First-principles data

Formula, Space group, System, Functional, Remark, Result, measured
Ag2MoI4O14, C2/c, -, B3LYP, -, mean atomic volume 16.6 Å3/atom, "volume 14.80 Å³/atom (293 K, diffraction)"
T′-phase neodymium cuprate, -, -, BLYP, 4f moments left out, site-resolved spin magnetic moment of Cu 0.00 Bohr magnetons, "ordered moment 0.4 μB (single crystal, for Cu, 78 K, neutron diffraction)"
NiPS3 (nickel phosphorus trisulfide), C2/m, -, PBE, -, ΔH_f -0.25 eV per atom, -
zinc-blende ZnSe, F-43m, on the r2SCAN structure, PBEsol-1/2, -, calculated minimum direct band gap 2.57 eV, band gap 2.7 eV (bulk)
K2CuIn3Se6, C2/c, -, revPBE, -, ΔH_f -0.74 eV per atom, -
cubic barium stannate, -, -, r2SCAN+D3, -, electronic dielectric constant 4.32, "electronic permittivity 3.3 (single crystal, 298 K, flux-grown)"
SrFe2As2 (Sr-122), I4/mmm, -, revPBE, -, ΔH_f -0.52 eV per atom, -
gallium antimonide-I, -, -, AM05, -, zone-center transverse-optic mode frequency ω_TO 218 1/cm, zone-centre TO phonon 224 cm⁻¹ (Raman)